Calculated properties

| Formula | Symmetry | Case | Method | Remark | Result | measured |
|---|---|---|---|---|---|---|
| ordered Sn$_{0.5}$Ge$_{0.5}$S$_{0.5}$Te$_{0.5}$ | Pm, no. 6 | - | r2SCAN+rVV10 | - | unit-cell edge length a 4.693 Å; b-axis length 4.025 Å; c 11.24 Å; theoretical density 5.490 g cm⁻³; mean nearest-neighbor separation 2.631 Å; conventional unit-cell parameter β 90.86 degrees | - |
| orthorhombic NbMo2ReS8 | Pmm2, #25 | - | r2SCAN+D3(BJ) | - | unit-cell edge length a 3.235 Å; b-axis length 11.95 Å; c 5.563 Å | - |
| BaMg$_{2}$Sb$_{2}$ | P$\bar{3}$m1, no. 164 | - | r2SCAN meta-GGA | - | unit-cell edge length a 4.789 Å; c 8.194 Å; theoretical density 4.382 g cm⁻³; mean nearest-neighbor separation 3.027 Å; average distance d$_{avg}$ from Mg to the 4 nearest atoms 2.901 Å | a = 4.77, c = 8.1 Å (diffraction), density 4.47 g/cm³ (Al2CaSi2 type, X-ray density) |
| antiperovskite Ca3SnO | Pm-3m | - | r2SCAN meta-GGA | - | unit-cell edge length a 4.817 Å | a = 4.827 Å (single crystal, 295 K, single-crystal X-ray diffraction) |
| SrAg$_{2}$GeS$_{4}$ | I222, no. 23 | - | HSE06 hybrid DFT | - | unit-cell edge length a 6.805 Å; b-axis length 6.975 Å; c 7.706 Å; theoretical density 4.579 g cm⁻³; mean nearest-neighbor separation 2.408 Å; min. internuclear distance 2.217 Å | SrAg2GeS4 (tetragonal, I-42m): density 4.688 g/cm³ (calculated from X-ray cell) |
| D0c Pt$_{3}$Al | - | magnesium substituting for aluminum, 1 in every 8 substituted | r2SCAN meta-GGA | - | unit-cell edge length a 5.481 Å; c 7.880 Å; ⟨d⟩ from the doped site to its 12 NNs 2.786 Å; change in cell volume per atom 0.308 % | - |
| LiBa$_{2}$RuO$_{6}$ | R$\bar{3}$m, no. 166 | calcium substituting for lithium, 1 in every 4 substituted | r2SCAN meta-GGA | - | unit-cell edge length a 5.747 Å; c 28.70 Å; ⟨d⟩ from the doped site to its 6 NNs 2.241 Å; change in cell volume per atom 3.948 % | - |
| Zr$_{2}$IrCo | P4/mmm, no. 123 | scandium substituting for zirconium, 1 in every 16 substituted | r2SCAN meta-GGA | not the ground state | unit-cell edge length a 4.588 Å; c 3.284 Å; ⟨d⟩ from the doped site to its 8 NNs 2.834 Å; change in cell volume per atom -0.306 % | - |
| Y$_{6}$AuAg$_{5}$ | P2/m, no. 10 | lanthanum substituting for yttrium (14-fold site), 1 in every 12 substituted | r2SCAN meta-GGA | - | unit-cell edge length a 5.122 Å; b-axis length 7.291 Å; c 8.123 Å; ⟨d⟩ from the doped site to its 14 NNs 3.417 Å; change in cell volume per atom 1.376 % | - |
| gallium tantalate | Pbcn, no. 60 | indium substituting for gallium, 1 in every 8 substituted | r2SCAN meta-GGA | - | unit-cell edge length a 4.509 Å; b-axis length 11.68 Å; c 4.882 Å; ⟨d⟩ from the doped site to its 6 NNs 2.113 Å; change in cell volume per atom 1.587 % | - |
| Fe$_{3}$Co$_{5}$Pd$_{2}$ | P3m1, no. 156 | - | DFT (PBEsol) | - | unit-cell edge length a 2.564 Å; c 20.51 Å | - |
| ZrPt$_{2}$S$_{2}$Te$_{4}$ | P3m1, no. 156 | - | r2SCAN+rVV10 | - | unit-cell edge length a 3.845 Å; c 17.08 Å | - |